Calculated properties

compound & symmetry & system & functional & result & experiment \\
\hline
FeB (iron boride) & Pnma & ferromagnetic order & DFT (PBE) & density of states within about 0.2 eV of the Fermi energy 0.764 states/eV per atom; spin polarization ratio near the Fermi energy -71.44 %; largest local magnetic moment (spin contribution) 1.249 μB & FeB (Pnma): ordered moment = 1.1 μB (for Fe, 4 K, magnetisation) \\
Co₂InNi intermetallic & Cmmm & at the lattice parameters of Co₂PdNi & DFT (PBE) & density of states within about 0.2 eV of the Fermi energy 1.283 states/eV per atom; Fermi velocity averaged over the Fermi surface 2.207 10⁵ m/s; spin polarization ratio near the Fermi energy -66.50 %; largest local magnetic moment (spin contribution) 1.183 μB & - \\
In2AlP2Sb & I4mm & - & DFT-LDA & density of states within about 0.2 eV of the Fermi energy 0.330 states/eV per atom & - \\
C1 Ge1 Pb1 Sn1 & P3m1 & - & DFT-LDA & density of states within about 0.2 eV of the Fermi energy 0.360 states/eV per atom & - \\
Sr₂TiFeO₆ (strontium titanium iron oxide) & P4/mmm & - & r2SCAN+rVV10 & density of states within about 0.2 eV of the Fermi energy 0.136 states/eV per atom; spin polarization ratio near the Fermi energy 68.57 %; largest local magnetic moment (spin contribution) 3.379 μB & - \\
Ni₃Sn₂Sb₂ (nickel tin antimonide) & C2/m & +2% biaxial strain parallel to (001), zero out-of-plane strain & DFT (PBE) & density of states within about 0.2 eV of the Fermi energy 0.478 states/eV per atom; E_strained − E_unstrained 9.726 meV atom⁻¹; average in-plane stress (tensile positive) 3.890 GPa & - \\
AlW₂Mo₃ intermetallic & Pm & - & DFT-LDA & density of states within about 0.2 eV of the Fermi energy 0.565 states/eV per atom & - \\
Cl2 Mo1 P2 W1 & P6̄m2 & at 3 GPa & DFT-LDA & density of states within about 0.2 eV of the Fermi energy 0.668 states/eV per atom & - \\